Computed values

A nanosheet of ordered Hf0.5Ti0.5S3 was studied in PBE, where its directionally averaged hole effective mass (harmonic mean) equals 0.440 m0.
hexagonal Ba2H3NO6 (space group P-62m, hexagonal) (under biaxial strain of +1.2% in the (0001) plane) was studied in PBEsol, where its strain energy per atom equals 0.820 meV/atom and its mean in-plane stress σ_∥ (positive = tensile) equals 1.174 GPa.
rhombohedral ordered Si0.5Ge0.5 (space group R-3m, rhombohedral) (+2% strain along the [11-20] axis, no transverse cell relaxation) was studied in PBE (remark: without LO-TO splitting), where its ω_max(Γ) equals 453 1/cm. In the lab, Si0.5Ge0.5 (diamond-type random alloy, Fd-3m) shows a highest zone-centre phonon of 490 cm⁻¹ (film, 300 K, Raman scattering).
Within MACE-MPA-0 (machine-learned potential), orthorhombic VMnO4 (space group Cmmm, orthorhombic) (remark: without LO-TO splitting) is found to have an ω_max(Γ) of 684 1/cm.